Within DFT-PBE, palladium (under 5 GPa) is found to have a volume of 15 Å³ per atom. Measurements on Pd (Fm-3m) at ambient pressure find a volume of 14.75 Å³/atom (diffraction).
zinc telluride (+1% biaxial strain parallel to (001)) was studied in PBE0, where its calculated smallest direct gap equals 2.803 eV. In experiments on unstrained ZnTe (F-43m), the band gap is 2.26 eV.
half-Heusler TiCoSb (F-43m) was studied in DFT-PBEsol, where its lattice constant a equals 5.817 Å, its density equals 7.711 g/cm³, its mean distance to the nearest neighbour equals 2.519 Å, its shortest distance from Sb to its first shell of neighbours equals 2.519 Å and its longest distance from Sb to its first shell of neighbours equals 2.519 Å. In the lab, TiCoSb (F-43m) shows a = 5.883 Å (C1b half-Heusler, X-ray powder diffraction).
Within PBE+D3(BJ), Sr3MgO4 (Pm-3m) is found to have a shear modulus (Hill average) of 64.53 GPa, a Young's modulus (Hill average) of 158.8 GPa, a Poisson's ratio (Hill average) of 0.230, a longitudinal speed of sound in a polycrystal of 6.293 km/s, a transverse speed of sound in a polycrystal of 3.726 km/s and an elastic Debye temperature of 490.9 K.
hexagonal AuGaSc (P6<sub>3</sub>mc) was studied in DFT-PBEsol, where its density of states within about 0.2 eV of the Fermi level equals 0.558 states/eV per atom, its shear modulus (Hill average) equals 47.78 GPa, its Young's modulus (Hill average) equals 124.7 GPa, its elastic constant C11 equals 221.6 GPa, its elastic constant C12 equals 111.2 GPa and its elastic constant C13 equals 72.70 GPa.
Within PET-OMAD-S (machine-learned potential), zinc-blende indium mononitride is found to have a bulk modulus of 131 GPa. When InN (wurtzite, P63mc) is measured, the bulk modulus is 144 GPa (X-ray diffraction).
hexagonal KPZn (P6<sub>3</sub>/mmc) was studied in DFT-PBEsol, where its calculated smallest direct gap equals 0.942 eV.
Within DFT-PBEsol, B4 magnesium monoxide is found to have a volume of 12 Å³ per atom. In the lab, MgO (Fm-3m) shows a volume of 9.33 Å³/atom (298 K, diffraction).
NaCl-type barium monosulfide (-2.4% biaxial strain parallel to (110)) was studied in vdW-DF-cx, where its energy relative to the unstrained cell equals 10.66 meV/atom and its mean in-plane stress, positive in tension equals -2.276 GPa.
Within DFT-r2SCAN, rock-salt scandium monosulphide (Fm-3m) (+1% biaxial strain parallel to (111)) is found to have a volume of 18 Å³ per atom. As measured, unstrained ScS (Fm-3m) has a volume of 17.23 Å³/atom (diffraction).
trigonal GaGeHSr (P3m1) was studied in DFT-PBEsol, where its shear modulus (Hill average) equals 42.78 GPa, its Young's modulus (Hill average) equals 100.9 GPa, its elastic constant C11 equals 142.5 GPa, its elastic constant C12 equals 33.25 GPa and its elastic constant C13 equals 22.68 GPa.
Within DFT-PBE, α-germanium(II) telluride (uniaxially strained by -3% along [1-100]) is found to have a calculated band gap of 0.3 eV. In the lab, unstrained GeTe (R3m) shows an optical gap of 0.8 eV (crystalline, approximate absorption edge, probably Burstein-shifted above the true gap).
Within DFT-PBEsol, cubic ordered In<sub>0.25</sub>Al<sub>0.75</sub>As (P-43m) (remark: without LO-TO splitting) is found to have a top optical phonon of 361 cm⁻¹.
AlB2-type yttrium diboride (P6/mmm) was studied in DFT-r2SCAN, where its resistivity times mean free path, ρλ (in the basal plane) equals 11.16 10⁻¹⁶ Ω m² and its resistivity times mean free path, ρλ (along c) equals 14.99 10⁻¹⁶ Ω m².
Within DFT-PBEsol, body-centered cubic elemental tantalum is found to have a resistivity at 300 K of 12 μΩ cm. In the lab, it shows a resistivity of 12.45 μΩ cm (bcc, 298 K).
Within RPBE, rhombohedral CNNaSe (R3m) is found to have a calculated band gap of 3.3 eV.
Within HSE06@PBE, GaAl2BN4 (I-42m) (+1.6% biaxial strain in the (100) plane, other dimensions held) is found to have a calculated smallest direct gap of 4.300 eV.
Within DFT-r2SCAN, trigonal HfSiW (P3m1) is found to have a volume of 18 Å³ per atom.
tetragonal GaN<sub>3</sub>Sc<sub>2</sub> (I4/mmm) was studied in LAK (remark: doubtful: it includes the strain energy of another functional's geometry), where its energy of formation equals -1.4 eV per atom.
Within DFT-PBEsol, alpha-Sn (Fd-3m) (-1% biaxial strain in the (001) plane) is found to have a density of states within about 0.2 eV of the Fermi level of 0.065 states/eV per atom, a shear modulus (Hill average) of 22.25 GPa, a Young's modulus (Hill average) of 57.23 GPa, an energy relative to the unstrained cell of 1.664 meV/atom, a mean in-plane stress, positive in tension of -0.577 GPa and a Poisson's ratio (Hill average) of 0.286. As measured, unstrained Sn (I41/amd) has a Poisson's ratio of 0.36. As measured, unstrained Sn (tetragonal, I41/amd) has a shear modulus of 18.4 GPa. As measured, unstrained Sn (β, I41/amd) has a Young's modulus of 54 GPa.
Within DFT-r2SCAN, TaVN (P4/nmm) is found to have a density of states within about 0.2 eV of the Fermi level of 0.454 states/eV per atom, a shear modulus (Hill average) of 158.2 GPa, a Young's modulus (Hill average) of 403.1 GPa, an elastic constant C11 of 531.0 GPa, an elastic constant C12 of 227.8 GPa and an elastic constant C13 of 181.3 GPa.
Within GW (G0W0 from PBEsol), GeSiC2 (P-4m2) (+2% biaxial strain in the (100) plane) is found to have a calculated band gap of 2.0 eV.
hcp elemental rubidium was studied in DFT-PBE (remark: doubtful), where its mean Fermi velocity equals 7.908 10⁵ m/s.
tetragonal ordered Ba<sub>0.5</sub>Sr<sub>0.5</sub>F<sub>2</sub> (P4/mmm) was studied in DFT-PBEsol, where its volume equals 18 Å³ per atom.
rock-salt SnTe (Fm-3m) was studied in DFT-PBE, where its volume equals 33 Å³ per atom. In the lab, it shows a volume of 31.55 Å³/atom (diffraction).
Within PET-OMAD-S (machine-learned potential), AlB2-type scandium diboride (under 15 GPa) is found to have an elastic constant C44 of 217.2 GPa, a Poisson's ratio (Hill average) of 0.144, a longitudinal speed of sound in a polycrystal of 11.39 km/s, a transverse speed of sound in a polycrystal of 7.345 km/s and an elastic Debye temperature of 1150 K. In experiments on ScB2 (P6/mmm) at ambient pressure, the Debye temperature is 790 K (calorimetric).
Within DFT-PBEsol, WGeTa (I4mm) is found to have a bulk modulus of 223 GPa.
Within DFT (LDA), Mg3Sb2 (P-3m1) (remark: without LO-TO splitting) is found to have a top optical phonon of 251 cm⁻¹.
Ti2CS (P63/mmc) was studied in RPBE, where its volume equals 13 Å³ per atom. As measured, it has a volume of 12.49 Å³/atom (diffraction).
tetragonal Al<sub>2</sub>AsInP<sub>2</sub> (I-4m2) (keeping the GaAl<sub>2</sub>P<sub>2</sub>As lattice) was studied in DFT-PBEsol, where its calculated smallest direct gap equals 1.586 eV.
LiBr (F-43m) was studied in DFT (LDA), where its calculated smallest direct gap equals 4.644 eV. In experiments on LiBr (NaCl structure, Fm-3m), the band gap is 7.95 eV.
Within GW (G0W0 from PBE), hexagonal lanthanum sesquioxide (P-3m1) (+1.2% biaxial strain parallel to (0001)) is found to have a calculated band gap of 5.2 eV. Experiment gives unstrained La2O3 (P-3m1) a band gap of 5.5 eV (optical edge).